CuZn2WAs4 [I-42m, no. 121] by r2SCAN meta-GGA => density 6.348 g/cm³, mean distance to the nearest neighbour 2.410 Å, lattice constant a 5.666 Å, lattice constant c 11.04 Å, mean distance from the Cu site to its 4 nearest neighbours 2.402 Å
Li3Sr3P2Sb [P-62m, no. 189] by SCAN (remark: doubtful: it includes the strain energy of another functional's geometry) => formation energy -1.09 eV per atom
Al2RuPd [Fm-3m] by MS2 => density of states within about 0.2 eV of the Fermi level 0.341 states/eV per atom
SnGeSi4 [Imm2], at 0.5 GPa by r2SCAN meta-GGA => longest distance from Si to its first shell of neighbours 2.550 Å, change in volume -0.613 %
SrIn2P2 [P63/mmc, no. 194] by PET-OMat-S (machine-learned potential) => mean lattice thermal conductivity at 300 K 5.590 W/(m K), lattice thermal conductivity across the c axis at 300 K 5.985 W/(m K), lattice thermal conductivity along the c axis at 300 K 4.801 W/(m K), mean lattice thermal conductivity at 300 K with a single isotope of each element 5.607 W/(m K)
Ti3Mo2Si2C7 [R3m, no. 160], -2.25% biaxial strain in the (0001) plane by HSE12 => volume 11.6 Å³ per atom
CdSn4S5 [R-3m, no. 166] by r2SCAN meta-GGA => formation energy -0.47 eV per atom
aluminium selenide (Al2Se3) [I41md, no. 109] by HSE06 hybrid DFT => volume 27.9 Å³ per atom [expt.: Al2Se3 (Cc): volume 24.63 Å³/atom (diffraction)]
Cs2CaS2 [Ibam, no. 72], on the lattice of Cs2CaSe2 by r2SCAN meta-GGA (remark: without LO-TO splitting) => highest zone-center phonon frequency 281 cm⁻¹
Mo3Sn [P4/mmm] by GGA-PBEsol => resistivity times mean free path, ρλ (in the basal plane) 6.928 10⁻¹⁶ Ω m², resistivity times mean free path, ρλ (along c) 6.446 10⁻¹⁶ Ω m²
Y2TiRh3 [P4/mmm, no. 123] by HISS => calculated band gap 0.00 eV
MgPt2Ni [Cmmm, no. 65], +4.5% shear strain between [010] and [100] by DFT-LDA => density of states within about 0.2 eV of the Fermi level 1.015 states/eV per atom, mean Fermi velocity 3.447 10⁵ m/s, largest spin moment on one atom 0.000 μB
silver niobium oxide (AgNbO3) [P4mm, no. 99] by GGA-PBEsol => onset of strong absorption (10 per μm) 2.599 eV, reflectance at 589 nm 25.28 %, refractive index at 589 nm 3.013, extinction coefficient at 589 nm 0.159, refractive index at 193 nm 1.512, extinction coefficient at 193 nm 1.309
Sn3Se4 [C2/m, no. 12] by GGA-PBEsol => lowest optical phonon at the zone centre (negative if imaginary) 52.24 cm⁻¹
Cs3F2Br [P-3m1, no. 164] by GGA-PBEsol => volume 31.8 Å³ per atom
Ba2SnS4 [Ama2, no. 40] by HSE06 hybrid DFT => formation energy -1.60 eV per atom